Calculated properties

SSb4Te2 [R-3m], neutral antimony-on-tellurium antisite (Sb_Te), 28-atom cell, μ_i = μ_i(pure element) by MS0 (remark: doubtful: it includes the strain energy of another functional's geometry) → defect formation energy 0.32 eV
Ag2GeMgTe4 [I-42m], (100)-oriented surface, 9.5-Å-thick slab by GGA-PBEsol → electron affinity 4.80 eV
ordered Hg0.4Zn0.6Te [Cm], (010)-oriented surface, 6.6-Å-thick slab by DFT-LDA → electron affinity 3.94 eV
Ga4Ir2Sc3, thin film exposing the (001) face, ~14 Å thick, indexed on the ordered crystal's axes by v2-sregTM → work function 4.21 eV
B3Fe4 [C2/c], (001)-oriented surface, 11.1-Å-thick slab by DFT-LDA → net moment 0.96 μB/atom
LaSnSe [I4/mmm], neutral Sn-on-Se antisite, 30-atom cell, from the pure elements by r2SCAN+SOC (remark: doubtful: it includes the strain energy of another functional's geometry) → defect formation energy 2.12 eV
CrO3Sc [Pnma] by r2SCAN+rVV10 (remark: not the ground state) → largest spin moment on one atom 2.516 μB; vs expt.: ordered moment = 2.7 μB (for Cr, 1.5 K, neutron powder diffraction)
Ag, substitutional lutetium (Lu_Ag), 1 out of 27 by GGA-PBEsol → density of states within about 0.4 eV of the Fermi level 0.305 states/eV per atom
NpOS [P4/nmm], (100)-oriented surface, 7.5-Å-thick slab by r²SCAN → net moment 1.00 μB/atom
CuNb3Ru4 [I4/mmm], (100)-oriented surface, 8.8-Å-thick slab by GGA-PBEsol → work function 4.62 eV
AgAsCu2SSe3 [Cm] by GGA-PBEsol → energy of mixing from AgCu2AsS4 and AgCu2AsSe4 in the I-42m structure 1.616 meV/atom
CoHfScZn [P4mm], (110)-oriented surface, 4.5-Å-thick slab by r²SCAN → density of states within about 0.2 eV of the Fermi level 0.606 states/eV per atom, largest spin moment on one atom 1.158 μB